Q: What does PBEsol+D3(BJ) give for a Se_I center in Ba2AgO6I (R-3) (1 in every 4 substituted) (remark: doubtful: it includes the strain energy of another functional's geometry)?
A: The substitution energy is 0.49 eV.

Task: estimate the r²SCAN+D3(BJ)-ATM result for vanadium on a lattice site in body-centered tetragonal In (1 in every 32 substituted).
Answer: density of states within about 0.4 eV of the Fermi level 0.445 states/eV per atom, spin polarisation near the Fermi level 7.25 %, net spin moment of the cell 3.142 μB and largest spin moment on one atom 3.133 μB

Task: estimate the r²SCAN result for a Zn_Ga^{×} center in Zn3GaO4 (I-42m) (32 atoms per supercell).
Answer: density of states within about 0.4 eV of the Fermi level 0.085 states/eV per atom

Task: estimate the mBEEF result for a neutral Si-on-Ge antisite in GeSi11 (R3) (48-atom cell, Si-rich) (remark: doubtful: it includes the strain energy of another functional's geometry).
Answer: formation energy 0.18 eV

Q: What does GGA-PBEsol give for a V_Hf^{×} center (12-fold site) in Hf4RhAu (P4/mmm) (24 atoms per supercell)?
A: The density of states within about 0.4 eV of the Fermi level is 0.841 states/eV per atom.

Task: estimate the r²SCAN0 result for an As_N center (next to 2 Ga and 2 In) in ordered In0.2Ga0.8N (Imm2) (1 in every 15 substituted).
Answer: computed widest gap near the Fermi level 2.102 eV and computed gap between filled and empty levels 2.102 eV
In the lab, In0.2Ga0.8N (alloy, P63mc) shows a band gap of 2.66 eV (film, 45 nm, band-edge photoluminescence peak).

Task: estimate the HISS result for the (11-20) surface of TaVCrC2 (R3m) (4.5 Å film).
Answer: work function 3.80 eV

Task: estimate the HSE03 result for a P_Cu center in CuSiO3 (Pmma) (1 in every 6 substituted) (remark: not the ground state; doubtful).
Answer: computed widest gap near the Fermi level 1.304 eV
In the lab, undoped CuSiO3 (dehydrated dioptase, R-3) shows a band gap of 3.52 eV (powder, 300 K, UV-VIS reflectance).

Q: What does BEEF-vdW give for a neutral Ga interstitial in HfCo2Ga (P63/mmc) (32-atom cell, from the pure elements) (remark: doubtful: it includes the strain energy of another functional's geometry)?
A: The formation energy is 0.07 eV.

Q: What does PET-OMat-S (machine-learned potential) give for a neutral Nb vacancy in Ti3Nb3Ir2 (R32) (32-atom cell, from the pure elements)?
A: The formation energy is 2.67 eV.

Task: estimate the r²SCAN+D4 result for a Bi_S center in Mg2AgInS4 (I-42m) (doped with 5% bismuth).
Answer: net spin moment of the cell 1 μB and largest spin moment on one atom 0.308 μB

Task: estimate the PET-OMAD-S (machine-learned potential) result for a Ge_Al center (next to 6 Al, 2 Pt and 6 Ru) in Ru3PtAl4 (Pmmm) (1 in every 16 substituted).
Answer: substitution energy 0.57 eV

Q: What does GGA-PBEsol give for the (010) surface of Mo2P3As (Cm) (6.3 Å film)?
A: The surface energy is 2.41 J/m2.

Q: What does HSE give for the (11-20) surface of Pt2SnBi (P-6m2) (10.6 Å film)?
A: The work function is 4.51 eV.

Task: estimate the HSE result for SrMgSn(100) (Pnma) (8.1 Å thin film) (remark: doubtful: the gap is so narrow that the bands may be crossed or inverted).
Answer: computed band gap 0.09 eV

Task: estimate the HSE result for a V_Zn^{×} center in CdZn2Se3 (I-4m2) (30-atom supercell, elemental reference states) (remark: doubtful: it includes the strain energy of another functional's geometry).
Answer: formation energy 4.51 eV

Q: What does AM05 give for MgLaCuAsP (Cm) (remark: doubtful: it includes the strain energy of another functional's geometry)?
A: The formation energy is -0.85 eV/atom.

Q: What does r²SCAN+SOC give for the (10-10) surface of Ti5In (P-62m) (17.5 Å film) (remark: doubtful: it includes the strain energy of another functional's geometry)?
A: The surface energy is 2.23 J/m2.

Q: What does r²SCAN give for TiPtCuAl (F-43m)?
A: The formation energy is -0.78 eV/atom.

Q: What does r²SCAN give for a neutral Se vacancy (site 2 of 2) in Sr5SSe4 (I4/mmm) (30-atom cell, from the pure elements)?
A: The formation energy is 5.20 eV.

Task: estimate the SOGGA11 result for a V_Ni^{×} center (site 2 of 3) in Ca2MnNi4As3 (P-4m2) (30 atoms per supercell) (remark: not the ground state).
Answer: density of states within about 0.4 eV of the Fermi level 0.682 states/eV per atom, spin polarisation near the Fermi level 4.55 %, net spin moment of the cell 11.07 μB and largest spin moment on one atom 3.399 μB

Q: What does r²SCAN give for La2Ir2Al3 (C2/m)?
A: The volume is 21.0 Å³/atom.

Task: estimate the r²SCAN result for BiSbAs2 (Pm).
Answer: lattice constant a 4.467 Å, lattice constant b 4.122 Å and lattice constant c 6.089 Å

Q: What does HSE give for the (100) surface of CaScTiPt2 (I-4m2) (10.9 Å film)?
A: The work function is 3.30 eV.

Task: estimate the PET-OMat-S (machine-learned potential) result for ordered YP0.8Sb0.2 (R-3m).
Answer: elastic constant C44 63.18 GPa, Poisson's ratio (Hill average) 0.238, longitudinal speed of sound in a polycrystal 5.449 km/s, transverse speed of sound in a polycrystal 3.195 km/s and elastic Debye temperature 365.5 K

Task: estimate the r²SCAN result for Rh2CoAl(11-20) (P3m1) (4.0 Å thin film).
Answer: work function 4.44 eV

Task: estimate the r²SCAN result for MoCr(110) (Pm-3m) (10.5 Å thin film).
Answer: surface energy 3.17 J/m2

Task: estimate the PET-MAD-S 1.6+D3(BJ) (machine-learned potential) result for a V_S^{×} center (site 3 of 5) in Cd6HgS5Se2 (R3m) (42-atom supercell, elemental reference states).
Answer: formation energy 3.17 eV

Q: What does GGA-PBEsol give for Sc3CoAg2 (Cmmm)?
A: The density of states within about 0.4 eV of the Fermi level is 0.780 states/eV per atom, the shear modulus (Hill average) is 31.88 GPa, the Young's modulus (Hill average) is 86.56 GPa, the Poisson's ratio (Hill average) is 0.357, the longitudinal speed of sound in a polycrystal is 4.740 km/s and the transverse speed of sound in a polycrystal is 2.233 km/s.

Task: estimate the r²SCAN result for a Mn_Co center in CuCoGaO4 (Imma) (1 in every 4 substituted) (remark: not the ground state; doubtful).
Answer: lattice constant a 5.870 Å, lattice constant b 5.869 Å, lattice constant c 8.306 Å, mean distance from the doped site to its 4 nearest neighbours 1.959 Å and change in volume per atom 0.547 %

Q: What does PBEsol+D3 give for SeS7 (P1) (remark: doubtful: it includes the strain energy of another functional's geometry)?
A: The energy of mixing from Se and S in the C2221 structure is 8.395 meV/atom.

Q: What does HSE give for KZrO3 (C2/m)?
A: The density is 4.097 g/cm³, the mean distance to the nearest neighbour is 2.030 Å, the lattice constant b is 4.132 Å, the lattice constant c is 7.224 Å, the β of the conventional cell is 119.6 ° and the mean distance from Zr to its 6 nearest neighbours is 2.112 Å.